First-principles data

compound	space group	case	expt.	theory	remark	result
Mn3Si	Pm-3m	-	-	PET-OMat-S (machine-learned potential)	-	G_VRH 68.31 GPa; modulus of elasticity (Hill average) 168.7 GPa; c11 138.9 GPa; c12 89.47 GPa; c44 131.0 GPa; Poisson's ratio (Hill) 0.235
trigonal Ni5Al3	P3m1, No. 156	-	-	EAM (force field)	doubtful: it relaxed to a cell whose proportions differ from the given one's by over 8%	c44 29.00 GPa; Poisson's ratio (Hill) 0.321; longitudinal acoustic velocity (polycrystalline average) 4.591 km s⁻¹; aggregate shear-wave velocity V_S 2.356 km s⁻¹; Debye temperature from elastic constants 336.6 K
orthorhombic VMnIrNi	Pmmm, No. 47	-	-	r²SCAN	doubtful	average DOS within approximately ±0.2 eV of the Fermi level 0.780 states/eV per atom; mean Fermi velocity ⟨v_F⟩ 3.203 10⁵ m/s; spin polarisation near the Fermi level -40.21 %; G_VRH 95.16 GPa; modulus of elasticity (Hill average) 245.6 GPa; largest on-site spin moment 3.415 Bohr magnetons
rhombohedral P3Se4	R-3m, No. 166	-	-	optB86b-vdW	-	average DOS within approximately ±0.2 eV of the Fermi level 0.435 states/eV per atom
tetragonal BaMgAg	P4/nmm, No. 129	-	-	WC	-	heat of formation -0.25 eV/atom
Na2InBiI6	R3	+1% biaxial strain in the (0001) plane, other dimensions held	-	HSE06	-	nearest-neighbor distance averaged over all atoms 3.165 angstrom; smallest first-neighbour distance of indium 3.445 angstrom; maximum first-shell In–neighbour separation r_max 3.510 angstrom
orthorhombic CISb	Pmmn, No. 59	-	-	LDA	-	effective mass of electrons 0.82 m_0
orthorhombic CaMgZr2O6	Pmn2_1, No. 31	-	-	MACE-MPA-0 (machine-learned potential)	-	lowest ω_opt(Γ) (< 0 if imaginary) -108.6 1/cm
AgCu4PdSn2	Pmm2	-	-	PBEsol	-	average DOS within approximately ±0.2 eV of the Fermi level 0.304 states/eV per atom
rhombohedral KPF6	R-3, No. 148	-	KPF6 (phase not stated): density = 2.55 g/cm³ (298 K)	r²SCAN	-	cell parameter a 7.148 angstrom; c 7.026 angstrom; ρ_calc 2.949 g/cc; nearest-neighbor distance averaged over all atoms 1.772 angstrom; smallest first-neighbour distance of fluorine 1.618 angstrom; maximum first-shell F–neighbour separation r_max 1.618 angstrom
rhombohedral Sc2InS	R-3m, No. 166	-1.5% uniaxial strain along [1-100]	-	r²SCAN	-	average Poisson strain 0.418 %
Ru5RhCo10	C222	-	-	PET-OMat-S (machine-learned potential)	-	G_VRH 117.5 GPa; modulus of elasticity (Hill average) 280.6 GPa; Poisson's ratio (Hill) 0.194; longitudinal acoustic velocity (polycrystalline average) 5.424 km s⁻¹; aggregate shear-wave velocity V_S 3.342 km s⁻¹; Debye temperature from elastic constants 482.0 K
tetragonal Nb4CrMn3	P4/mmm, No. 123	-	-	PET-OMat-S (machine-learned potential)	-	mean atomic volume 14.6 Å³ per atom
tetragonal BaSrCl4	P4/mmm, No. 123	+1.6% biaxial strain in the (110) plane	-	HSE06	-	mean atomic volume 31.6 Å³ per atom
tetragonal HgInGa4Se8	P-42m, No. 111	-1% biaxial strain in the (001) plane	-	r²SCAN	-	(001) out-of-plane strain 2.799 %
baddeleyite-type TiO2	P2_1/c, No. 14	+1% uniaxial strain along [010]	unstrained TiO2 (akaogiite, P21/c): density = 4.72 g/cm³	HSE06	-	cell parameter a 4.783 angstrom; length of lattice vector b 4.901 angstrom; c 5.009 angstrom; ρ_calc 4.587 g/cc; nearest-neighbor distance averaged over all atoms 1.906 angstrom; smallest first-neighbour distance of oxygen 1.868 angstrom
tetragonal Ir8Ga	I4/mmm, No. 139	-	-	MACE-MPA-0 (machine-learned potential)	without LO-TO splitting	highest-frequency Γ mode without LO–TO splitting 176 1/cm
AuInSTe	R3m	-	-	rSCAN	-	average DOS within approximately ±0.2 eV of the Fermi level 0.272 states/eV per atom
W3Co2Cu3	P-62m	-	-	rSCAN	-	average DOS within approximately ±0.2 eV of the Fermi level 0.921 states/eV per atom
trigonal Li3ScAs2	P-3m1, No. 164	-	-	PBEsol	-	bulk elastic modulus 61 GPa
tetragonal Hf2VPt	P4/mmm, No. 123	-	-	HSE06	-	heat of formation -0.55 eV/atom
K2GaH5	P4/mmm	-	-	HSE06	doubtful: two programs disagree under PBEsol	nearest-neighbor distance averaged over all atoms 2.016 angstrom; average Ga-site bond length (6 nearest neighbors) 1.778 angstrom
hexagonal PuSb	P6_3/mmc, No. 194	-	PuSb (Fm-3m): volume = 30.15 Å³/atom (diffraction)	MACE-MPA-0 (machine-learned potential)	-	mean atomic volume 31.7 Å³ per atom
orthorhombic Gd3Ni3AlGa2	Amm2, No. 38	-	-	PBEsol	-	heat of formation -0.63 eV/atom
Ir3GaC	Pm-3m	-	-	SOGGA	-	average DOS within approximately ±0.2 eV of the Fermi level 0.762 states/eV per atom; G_VRH 51.54 GPa; modulus of elasticity (Hill average) 146.1 GPa; c11 420.6 GPa; c12 232.7 GPa; c44 33.67 GPa
RbKC2O2	Cmcm	+1.5% uniaxial strain along [010]	-	TASK	doubtful	m_h* (harmonic average over directions) 3.505 m_0
Ag8CuSn3	P3m1	at 0.5 GPa	-	HSE06+D3(BJ)	-	calculated E_g 0.00 eV
cubic perovskite TlNiF3	-	-	TlNiF3 (6H, P63/mmc): saturation moment per atom = 0.084 μB (77 K)	HSE06	not the ground state	magnetic moment per atom 0.40 μB per atom
monoclinic Sr2AgAuO4	C2/m, No. 12	-	-	PBEsol	-	mean atomic volume 15.3 Å³ per atom
tetragonal NbAs	I4_1md, No. 109	-	-	PET-OMat-S (machine-learned potential)	-	heat of formation -0.66 eV/atom
CaTlSn4	Immm	-	-	PET-OMat-S (machine-learned potential)	doubtful: it relaxed to a cell whose proportions differ from the given one's by over 8%	mean atomic volume 28.9 Å³ per atom
Mg2AgAu3Hg10	Cm	on the lattice of Mg2AgAu3Zn10	-	HSE06	-	calculated E_g 0.00 eV